Simulation summary

Calculations on a neutral Hf monovacancy (13-fold site) in hexagonal Hf6MnSn2 (P-62m, No. 189) (27 atoms per supercell) with HSE12s yield a density of states N(E) averaged over approximately E_F ± 0.4 eV of 0.617 states/eV per atom.
Calculations on a neutral Ca-on-Ti antisite in CaTi2Ir2 (I4/mmm) (25-atom cell, from the pure elements) with HSE06 (remark: doubtful: it includes the strain energy of another functional's geometry) yield a defect formation energy of 2.23 eV.
With r2SCAN, we obtain for trigonal Ti2V5W5 (P3m1, No. 156) a density of states N(E) averaged over approximately E_F ± 0.4 eV of 1.147 states/eV per atom.
With r2SCAN+D3(BJ), we obtain for BiInSb2Se6 (Cm) a calculated VBM–CBM gap of 0.77 eV.
With HSEsol, we obtain for cubic Rb2NbCl6 (Fm-3m, No. 225) (remark: doubtful: the cells may be in different spin or electronic states, so their differences needn't come from the stated change) a density of states N(E) averaged over approximately E_F ± 0.4 eV of 0.771 states/eV per atom.
Calculations on a (110) surface slab of La3CuO6 (~10 Å thick, indexed on the ordered crystal's axes) with PBEsol yield a calculated smallest direct gap of 0.727 eV.
Calculations on monoclinic TiSn4S9Se (Cm, No. 8) with HSE06+D3(BJ) (remark: doubtful: differences from other cells or methods may come from unequal k-meshes, smearings or other settings) yield a calculated VBM–CBM gap of 1.03 eV.
Calculations on a neutral F monovacancy (site 4 of 4) in orthorhombic gallium trifluoride (Cmcm, No. 63) (24-atom host supercell, Ga-rich regime) with HSE06 yield a defect formation energy of 2.02 eV.
Calculations on a neutral Ga-on-Mg antisite in Mg3Y3PdCuGa (P3) (27-atom cell) with r2SCAN yield a density of states N(E) averaged over approximately E_F ± 0.4 eV of 0.653 states/eV per atom.
With r2SCAN, we obtain for Hf2Pt2Se3Te5 (Cm) a density of states N(E) averaged over approximately E_F ± 0.4 eV of 0.174 states/eV per atom.
Calculations on a Se atom occupying a Te lattice site in tetragonal Pd2MnTe4 (I4_1/amd, No. 141) (1 out of 16) with PBEsol yield a cell parameter a of 7.799 angstrom, a c of 11.02 angstrom, a ⟨d_NN⟩ (dopant site, 4-fold coordination) of 2.536 angstrom and an atomic volume change ΔΩ/Ω_0 of -1.189 %.
With LDA, we obtain for the (110) surface of Ti2WNi (P4/mmm) (6.6 Å film) (remark: doubtful: it includes the strain energy of another functional's geometry) an E_surf of 2.80 J m⁻².
With r2SCAN, we obtain for hcp calcium metal(0001) surface (t_film = 19.2 Å) an E_surf of 0.50 J m⁻².
With r2SCAN, we obtain for a Si atom occupying a Ge lattice site in tetragonal Sr3GeO5 (I4/mcm, No. 140) (1 out of 4) a ΔE_sub of -3.91 eV.
With r2SCAN, we obtain for P substituting for Bi (site 2 of 2) in BaBiO3 (R3) (1 in 8) a ΔE_sub of -3.05 eV.
With r2SCAN, we obtain for a Pd atom occupying a Pb lattice site in rock salt lead(II) telluride (1 out of 16) (remark: doubtful) a net spin magnetization integrated over the cell of 0.500 μB and a largest local magnetic moment (spin contribution) of 0.188 μB.
With optB88-vdW, we obtain for ZrNi4Ag (F-43m) a density of states N(E) averaged over approximately E_F ± 0.4 eV of 0.757 states/eV per atom.
With SevenNet-0 (machine-learned potential), we obtain for tetragonal LuSc3Ni2Ga2 (I4mm, No. 107) a speed of sound (shear waves, polycrystal) of 1.812 km/s and a Debye temperature Θ_D from the average sound velocity of 232.7 K.
Calculations on triclinic Mn2CuAs2O8(001) surface (P-1, No. 2) (t_film = 12.3 Å) with r2SCAN+rVV10 (remark: doubtful: the gap is so narrow that the bands may be crossed or inverted) yield a calculated VBM–CBM gap of 0.14 eV.
Calculations on a Pb atom occupying a Mo lattice site (site 2 of 3) in cubic Nb9Mo7 (Pm-3m, No. 221) (1 out of 14) with PBEsol yield a density of states N(E) averaged over approximately E_F ± 0.4 eV of 0.717 states/eV per atom.
With BEEF-vdW, we obtain for a neutral Nd vacancy in NdNi2B2C (I4/mmm) (30-atom cell) (remark: doubtful: the cells may be in different spin or electronic states, so their differences needn't come from the stated change) a density of states N(E) averaged over approximately E_F ± 0.4 eV of 0.784 states/eV per atom and a spin polarisation in the vicinity of the Fermi level of 63.32 %.
With LDA, we obtain for a Hf atom occupying a Zr lattice site in Heusler ZrCo2Al (1 out of 8) a density of states N(E) averaged over approximately E_F ± 0.4 eV of 0.713 states/eV per atom, a spin polarisation in the vicinity of the Fermi level of 13.26 %, a net spin magnetization integrated over the cell of 5.38 μB and a largest local magnetic moment (spin contribution) of 0.368 μB.
With PBEsol, we obtain for the (100) surface of MgAgCu2 (I4/mmm) (5.8 Å film) an E_surf of 1.24 J m⁻².
With r2SCAN, we obtain for a Zr atom occupying a La lattice site in tetragonal MgLaCu2Al (I-4m2, No. 119) (1 out of 5) a cell parameter a of 4.107 angstrom, a c of 11.32 angstrom, a ⟨d_NN⟩ (dopant site, 16-fold coordination) of 3.261 angstrom and an atomic volume change ΔΩ/Ω_0 of -3.519 %.
Calculations on GaBi3 (Pm-3m) with r2SCAN yield a volume per atom of 29.2 Å³/atom.
With HSE06, we obtain for trigonal ordered Mg0.5Hg0.5Te(11-20) surface (P3m1, No. 156) (t_film = 4.6 Å) a calculated smallest direct gap of 2.923 eV.
With TASK, we obtain for orthorhombic ordered Sn0.5Si1.5GeC (Fmm2, No. 42) (remark: doubtful) a density of states N(E) averaged over approximately E_F ± 0.4 eV of 0.203 states/eV per atom.
With PET-MAD-S 1.6 (machine-learned potential), we obtain for tetragonal TaRu2In (P4/mmm, No. 123) an arithmetic mean of the Voigt and Reuss shear moduli of 96.34 GPa, a Hill Young's modulus E_H of 246.6 GPa, a C11 of 353.4 GPa, a C12 of 148.4 GPa, a C13 of 102.2 GPa and a C33 of 284.9 GPa.
Calculations on tetragonal AgCuSb (I4/mmm, No. 139) with r2SCAN yield a cell parameter a of 4.226 angstrom, a c of 12.66 angstrom, a density of 8.610 g/cm^3, an average nearest-neighbor distance of 2.725 angstrom and a minimum interatomic distance of 2.713 angstrom.
Calculations on a neutral Fe monovacancy in orthorhombic TaFeAs (Pnma, No. 62) (24 atoms per supercell) with HSE06 yield a density of states N(E) averaged over approximately E_F ± 0.4 eV of 0.341 states/eV per atom.
With PET-MAD-S 1.6 (machine-learned potential), we obtain for monoclinic Bi3AsS3 (P2_1/m, No. 11) a volume per atom of 27.8 Å³/atom.
Calculations on D03 Fe3Ge with BEEF-vdW yield a density of states N(E) averaged over approximately E_F ± 0.2 eV of 0.778 states/eV per atom, a mean Fermi speed of 2.908 10⁵ m/s, a spin polarisation in the vicinity of the Fermi level of -22.95 % and a largest local magnetic moment (spin contribution) of 2.539 μB. When Fe3Ge (Pm-3m) is measured, the ordered moment is 2.2 μB (for Fe, by magnetisation measurements).